compound & symmetry & system & theory & result & observed \\
\hline
Hf2CrN3 (hafnium chromium nitride) & Immm, orthorhombic & (001) facet, film thickness 9.2 Å & HSE & density of states N(E) averaged over approximately EF ± 0.2 eV 0.204 states/eV per atom; spin polarization near EF 20.26 %; highest spin moment of any atom 2.707 μB & - \\
SrAl2Se4 & Cccm & - & r²SCAN & cell length a 6.222 Å; cell length b 11.03 Å; c 11.06 Å & a = 6.27 Å (crystal structure determination, on the paper's own axes) \\